Simulation summary

[LAK] cubic InPb3 in No. 225 (remark: doubtful): average v_F = 9.303 10⁵ m/s
[DFT-LDA] orthorhombic PtNiGeSi in No. 31, +1.5% uniaxial deformation along [010]: volume per atom = 14 Å³/atom
[DFT-LDA] HfO2 in P42/mnm, on the lattice of NbO2: theoretical VBM–CBM gap = 3.2 eV; vs measured: unstrained HfO2 (phase not stated): band gap = 6.0 eV
[MACE-MPA-0 (machine-learned potential)] monoclinic Ni4GeSi3 in No. 6, under biaxial strain of -3% in the (001) plane, other dimensions fixed: E_strain = 28.67 meV atom⁻¹, average in-plane stress (σ_xx + σ_yy)/2 (tensile > 0) = -13.39 GPa
[EAM (force field)] tetragonal CoPt in No. 123, using the PdPt cell parameters (remark: without LO-TO splitting): highest Γ-point phonon frequency = 179 cm⁻¹
[rev-vdW-DF2] SnReTe4 in P2/m: ρ = 8.022 g/cm^3, average nearest-neighbour interatomic distance = 2.737 Å, a-axis lattice constant = 6.049 Å, lattice parameter b = 3.639 Å, c-axis lattice parameter = 7.715 Å, conventional-cell β = 96.48 degrees
[PET-OMat-S (machine-learned potential)] rhombohedral Pb3Ge3WO12 in No. 146, (0001) biaxial strain, ε = -1%: E_strain = 0.561 meV atom⁻¹, average in-plane stress (σ_xx + σ_yy)/2 (tensile > 0) = -0.480 GPa
[MACE-MPA-0 (machine-learned potential)] orthorhombic Sn2GeSiO8 in No. 47, +1.5% shear, axes [010] and [100]: E_strain = 1.018 meV atom⁻¹, τ_shear = 2.012 GPa
[DFT (PBE)] rock-salt ZnO in Fm-3m, +4.5% shear strain between [110] and [001] (remark: without LO-TO splitting): highest Γ-point phonon frequency = 216 cm⁻¹; vs measured: ZnO (P63mc): highest zone-centre phonon = 552 cm⁻¹ (the silent B1 mode, at 10 K, by inelastic neutron scattering, on a single crystal)
[GFN1-xTB (tight binding)] beta-Si3N4 in P63/m, +1.5% shear strain between [11-20] and [1-100]: hole conductivity effective mass (directional harmonic mean) = 1.702 m₀, E_strain = 0.639 meV atom⁻¹, τ_shear = 1.203 GPa
[DFT (PBEsol)] tetragonal Sm2CuO4 in No. 139, using the La2CuO4 cell parameters: magnetization M = 1.4 μB/atom
[rVV10] tetragonal Ru3RhAl4 in No. 123, ordered, space group P4/mmm, 33% unlike pairs: volume per atom = 14 Å³/atom
[r2SCAN meta-GGA] Ga2AlN3 in Immm, +1% uniaxial strain along [001]: electron effective mass m* = 0.30 m₀
[GW (G0W0 from PBE)] wurtzite CdS: theoretical VBM–CBM gap = 2.0 eV; vs measured: band gap = 2.42 eV (wurtzite, at Γ)
[DFT (PBEsol)] tetragonal Ta2NbWRu4 in No. 99: formation energy = -0.1 eV per atom
[revTPSS] ScAl2BN4 in P3m1: theoretical E_g^dir = 2.337 eV